formula  space group  experiment  method  volume [Å³ per atom]
rhombohedral Rb3Au3Sb2  R-3m, No. 166  volume 32.49 Å³/atom (diffraction)  PET-MAD-S 1.6 (machine-learned potential)  33
rock-salt SnSe  -  volume 27.27 Å³/atom (diffraction)  SCAN  27
orthorhombic BeCd2Te3  Imm2, No. 44  -  PET-OMAD-S (machine-learned potential)  30
ScAlN2  C2/m  -  PET-MAD-S 1.6 (machine-learned potential)  10
cubic NiCu2  Fm-3m, No. 225  -  EAM (force field)  14
brucite MgH2O2  P-3m1, No. 164  volume 8.20 Å³/atom (diffraction)  PBEsol+D3  8
cubic Cu3Pt  Pm-3m, No. 221  -  PBE  13
monoclinic NbW2S5Se  Cm, No. 8  -  PBE+D3(BJ)  18
ScGaN2  R-3m  -  PET-OMAD-S (machine-learned potential)  10
Si3Ge  P-4m2  -  GFN1-xTB (tight binding)  23
Cu3TaTeSe3  R3m  -  PET-OMat-S+D3(BJ) (machine-learned potential)  22
cubic MnFePtGa  F-43m, No. 216  -  MACE-MPA-0 (machine-learned potential)  14
orthorhombic Zn2SiO4  Pbam, No. 55  Zn2SiO4 (R-3): volume 12.52 Å³/atom (diffraction)  r2SCAN  9
HgZnTe2  P3m1  -  PBE  33
orthorhombic GaAl2P3  Imm2, No. 44  -  LDA  20
rock-salt InN  -  InN (P63mc): volume 15.39 Å³/atom (diffraction)  PBE  13
tetragonal CdSiBi2  I-42d, No. 122  -  PET-OMat-S+D3(BJ) (machine-learned potential)  34
rhombohedral SnSb2Te4  R-3m, No. 166  volume 31.94 Å³/atom (diffraction)  rVV10  34
corundum-type Ti2O3  R-3c, No. 167  volume 10.53 Å³/atom (diffraction)  MACE-MPA-0 (machine-learned potential)  11
orthorhombic ZnB2CSi  Pmn21, No. 31  -  PBEsol  12
tetragonal Zr2SnGeO8  I-42m, No. 121  -  PBE  11
PdNiSi2  P21/m  -  SevenNet-0 (machine-learned potential)  14
orthorhombic Ti2ZnSi  Pmmm, No. 47  -  PBEsol  14
monoclinic Ge4O2SeTe  Pm, No. 6  -  r2SCAN+rVV10  21
D022 Ni3Nb  -  volume 12.14 Å³/atom (diffraction)  PBE  12
tetragonal AuCl  I41/amd, No. 141  -  PBE+D3(BJ)  25
monoclinic Ir3Ni2  C2/m, No. 12  -  SevenNet-l3i5 (machine-learned potential)  13
cubic Sc4Au4SnGe3  P-43m, No. 215  -  r2SCAN  21
AlScO3  C2/m  AlScO3 (Pnma): volume 9.30 Å³/atom (283 K, diffraction)  PBE  11
trigonal Li2CaAg3  P-3m1, No. 164  -  r2SCAN  20
monoclinic PbSi5  C2/m, No. 12  -  PET-OMat-S (machine-learned potential)  23
monoclinic W2Co3Mo3  C2, No. 5  -  PBEsol  14